When In3Se2S in Cm is calculated with DFT-LDA, the hole eff. mass (directional harmonic avg.) is 0.112 mₑ.
We ran DFT (PBEsol) on chalcopyrite CuGaSe2 in I-42d (-0.5% uniaxial strain along [001]) and found that its mean atomic volume is 21 A^3/atom. Experimentally, unstrained CuGaSe2 (I-42d) has a volume of 21.76 Å³/atom (293 K, diffraction).
When CaIn2 in P63/mmc is calculated with r2SCAN meta-GGA, the unit-cell parameter a is 4.904 Å, the unit-cell edge length c is 7.811 Å, the density ρ is 5.507 g/cm^3 and the average distance from each atom to its closest neighbor is 3.035 Å. In the lab, CaIn2 (P63/mmc) shows a = 4.9, c = 7.75 Å (CaIn2 type).
We ran DFT-LDA on RbGaCuAs2 in P-4m2 (at 2 GPa) and found that its mean atomic volume is 24 A^3/atom.
When ZrGeO4 in P-4m2 is calculated with MACE-MPA-0 (machine-learned potential), the lowest zone-center optical phonon frequency (negative if imaginary) is -69.06 1/cm.
We ran rVV10 on SnReS3Se in P3m1 (under 1 GPa) and found that its unit-cell parameter a is 3.614 Å, its unit-cell edge length c is 11.43 Å, its density ρ is 6.163 g/cm^3, its average distance from each atom to its closest neighbor is 2.544 Å, its d_min(Sn–first shell) is 2.588 Å and its maximum first-shell bond length around tin is 2.694 Å.
When In2GaAsSb2 in P3m1 (ε_[1-100] = +2%, uniaxial) is calculated with r2SCAN meta-GGA, the lowest zone-center optical phonon frequency (negative if imaginary) is 35.93 1/cm.
We ran DFT (PBEsol) on Ti3W3Ru7 in R3m (+1.2% equibiaxial strain in (0001)) and found that its perpendicular strain ε⊥ along the (0001) normal is -1.075 %.